Simulation summary

## hexagonal LaZnGe (space group P6/mmm, hexagonal)
MACE-MPA-0 (machine-learned potential) results
lowest optical phonon at the zone centre (negative if imaginary): 56.20 cm⁻¹

## Ag2RbPS4 (space group I-42m)
r²SCAN+SOC results
hole mass (harmonic mean over directions): 0.616 m_e

## monoclinic CuHg2InTe4 (space group Cm, monoclinic), under biaxial strain of +1.2% in the (010) plane
r2SCAN results
lowest optical phonon at the zone centre (negative if imaginary): 20.49 cm⁻¹

## trigonal Ga5AlP3Sb3 (space group P3m1, trigonal)
PET-MAD-S 1.6 (machine-learned potential) results
shear modulus (Hill average): 37.75 GPa
Young's modulus (Hill average): 94.24 GPa
elastic constant C11: 116.1 GPa
elastic constant C12: 36.25 GPa
elastic constant C13: 31.23 GPa
elastic constant C33: 132.2 GPa

## WC-type MoP, under biaxial strain of +1% in the (0001) plane
r2SCAN results
lattice constant a: 3.268 Å
lattice constant c: 3.162 Å
density: 7.206 g/cm³
mean distance to the nearest neighbour: 2.462 Å
shortest distance from P to its first shell of neighbours: 2.462 Å
longest distance from P to its first shell of neighbours: 2.462 Å
measured: unstrained MoP (P-6m2): a = 3.22, c = 3.19 Å, density = 7.34 g/cm³

## orthorhombic KNaCu2Br4 (space group I222, orthorhombic)
HSE06 results
formation energy: -1.17 eV/atom

## orthorhombic Rb2TlI3 (space group Immm, orthorhombic), under biaxial strain of +1.5% in the (001) plane
GW (G₀W₀@HSE06) results
theoretical band gap: 5.53 eV

## tetragonal TaZnBi (space group I4/mmm, tetragonal)
r2SCAN results
volume: 20.8 Å³/atom

## LaPdGaSn (space group R3m)
HISS results
density of states within about 0.2 eV of the Fermi level: 0.352 states/eV per atom
mean Fermi velocity: 7.291 10⁵ m/s

## VFeB2 (space group Amm2), at 10 GPa
r2SCAN results
lattice constant a: 2.903 Å
lattice constant b: 2.958 Å
lattice constant c: 7.707 Å
density: 6.444 g/cm³
mean distance to the nearest neighbour: 1.965 Å
mean distance from the Fe site to its 7 nearest neighbours: 2.177 Å

## CaWO4 (space group I41/a)
r²SCAN+D3(BJ) results
mean electronic relative permittivity: 3.605
long-wavelength refractive index (mean over directions): 1.899
birefringence (extraordinary less ordinary index): 0.012
measured: electronic permittivity = 3.5 (single crystal, along c), refractive index = 1.94 (at 420 nm), size of the birefringence = 0.016 (scheelite, at 589 nm, natural)

## rhombohedral CsSbCl6 (space group R-3, rhombohedral), under biaxial strain of -1.2% in the (0001) plane
RS-DDH results
theoretical smallest direct gap: 4.890 eV

## rhombohedral Cd6ZnSe3Te4 (space group R3m, rhombohedral)
r2SCAN results
volume: 31.5 Å³/atom

## MoPAs (space group Cmc21)
HSE06 results
density of states within about 0.2 eV of the Fermi level: 0.111 states/eV per atom

## monoclinic Ba3SrGe2S8 (space group Pm, monoclinic)
HSE06 results
theoretical band gap: 3.60 eV

## monoclinic Sr2BiNbO6 (space group C2/m, monoclinic)
MACE-MPA-0 (machine-learned potential) results
bulk modulus: 123 GPa

## tetragonal Al2GeS (space group I-42d, tetragonal), under biaxial strain of -0.5% in the (110) plane
HSE06 results
theoretical smallest direct gap: 2.097 eV
energy relative to the unstrained cell: 0.505 meV/atom
mean in-plane stress, positive in tension: -0.740 GPa

## tetragonal ScAu4 (space group I4/m, tetragonal)
AM05 results
remark: doubtful: it includes the strain energy of another functional's geometry
formation energy: -0.56 eV/atom
measured: formation enthalpy = -286.5 kJ/mol (high-temperature direct synthesis calorimetry)

## monoclinic Rb2H2S (space group C2/c, monoclinic)
AM05 results
remark: doubtful: it includes the strain energy of another functional's geometry
formation energy: -0.56 eV/atom

## rhombohedral AgAl4 (space group R-3m, rhombohedral), +2% uniaxial deformation along [11-20]
r2SCAN results
lowest optical phonon at the zone centre (negative if imaginary): 74.86 cm⁻¹

## triclinic HfSe2Br2 (space group P-1, triclinic)
LDA results
electron effective mass: 0.99 m_e

## CaPd3B (space group P4mm)
rev-vdW-DF2 results
volume: 15.7 Å³/atom

## trigonal Ti2ZrS4Se2 (space group P3m1, trigonal), under biaxial strain of +0.5% in the (0001) plane
rVV10 results
lowest optical phonon at the zone centre (negative if imaginary): 24.67 cm⁻¹

## cubic TiNb2V (space group F-43m, cubic)
PBEsol results
lowest optical phonon at the zone centre (negative if imaginary): 123.1 cm⁻¹